First-principles data

compound; space group; case; theory; remark; result; lab value
HfTiCN; #123; -; r2SCAN; -; "density of states within about 0.2 eV of the Fermi level 0.276 states/eV per atom; mean Fermi velocity 7.082 10⁵ m/s"; -
In2GaP2As; Imm2; -; PBEsol; -; "lattice constant a 4.102 Å; lattice constant b 12.27 Å; lattice constant c 5.818 Å; density 4.947 g/cm³; mean distance to the nearest neighbour 2.437 Å"; -
In3PAs2; #44; -; PET-OMat-S (machine-learned potential); -; volume 28.5 Å³/atom; -
TiZrSr2O6; #225; -; PBE; -; calculated band gap 2.51 eV; -
In3Al2PSb4; R3m; -; PET-MAD-S 1.6 (machine-learned potential); without LO-TO splitting; highest zone-center phonon 352 cm-1; -
Mg2SbBr; #166; -; PBE; -; volume 27.2 Å³/atom; -
YInSi2O7; C2; -; SevenNet-0 (machine-learned potential); -; volume 12.9 Å³/atom; -
simple cubic Bi; #221; -; PET-MAD-S 1.6 (machine-learned potential); -; volume 34.5 Å³/atom; Bi (R-3m): volume = 35.39 Å³/atom (diffraction)
Mg14MoGa; Amm2; -; PET-OMat-S (machine-learned potential); -; volume 21.0 Å³/atom; -
PbHfBa2O6; #123; -; PW91; doubtful; hole mass (harmonic mean over directions) 1.488 m_e; -
Na6CS; #166; -; AM05; -; density of states within about 0.2 eV of the Fermi level 0.162 states/eV per atom; -
Pt4SiGe3; #6; -; PET-MAD-S 1.6 (machine-learned potential); -; volume 16.1 Å³/atom; -
AlScN2; #123; at 6 GPa; PW91; -; calculated band gap 0.71 eV; -
ReNbS2Se2; #187; +3% biaxial strain in the (0001) plane, other dimensions held; LDA; -; density of states within about 0.2 eV of the Fermi level 0.693 states/eV per atom; -
Cr2Bi2K2O7; #12; -; PBE+U; -; volume 20.6 Å³/atom; -
HfSi2; #70; -; PBEsol; -; elastic Debye temperature 481.2 K; -